[HSE06@PBE] LaZrNO2 (Pmma): computed energy gap = 2.5 eV [experiment: LaZrNO2 (Pnma): band gap = 2.8 eV]
[optB88-vdW] CdZn₄S₃Se₂ (R3m): computed energy gap = 1.3 eV
[HSE06@PBE] La2Zr2O7 (Fd-3m), -3% uniaxial strain along [110], other dimensions held: computed energy gap = 5.6 eV
[GGA-PBE] zeta phase FeZn₁₃, (001) plane strained biaxially by +1.6%: computed energy gap = 0.0 eV
[LDA] Ga₅P₂As₃ (I-4m2), (001) plane strained biaxially by -0.8%: computed energy gap = 1.0 eV [experiment: unstrained GaAs0.6P0.4 (alloy, F-43m): band gap = 1.91 eV (300 K)]
[r²SCAN] Pb₂ZrTiO₆ (P4/mmm): computed energy gap = 2.0 eV
[GGA-PBE] Bi₂ScAlO₆ (P4/mmm): computed energy gap = 0.8 eV
[HSEsol] Na3PS2Se2 (Cc), Cc order (remark: doubtful: the cells may differ in a second way, such as a distortion that only some of them made, so their differences needn't come from the stated change): computed energy gap = 2.5 eV
[GGA-PBEsol] Li₂BiNbO₆ (P4/m), external pressure of 8 GPa: computed energy gap = 0.0 eV
[GW (G0W0 from PBEsol)] InAlP₂ (P-4m2): computed energy gap = 2.2 eV [experiment: Al0.5In0.5P (alloy, F-43m): smallest direct gap = 2.69 eV (film, 5 K)]
[GW (G0W0 from PBE)] SnGeSi6 (R3m), at 1 GPa: computed energy gap = 0.6 eV
[optB88-vdW] HfZr₂WF₁₂ (R-3m), uniaxial strain ε = +0.75% along [1-100]: computed energy gap = 0.0 eV
[GW (G0W0 from PBE)] SnZnO₂ (Cmc2₁): computed energy gap = 1.4 eV
[GGA-PBEsol] Co₂Ni₃Si₁₀ (Immm), uniaxial strain ε = +1.5% along [100]: computed energy gap = 0.0 eV
[GGA-PBE] BaPbSn₂O₆ (Amm2), (001) plane strained biaxially by -0.5%: computed energy gap = 1.1 eV
[HSE] KCuH3 (I4/mcm), +3% biaxial strain in the (001) plane: computed energy gap = 0.0 eV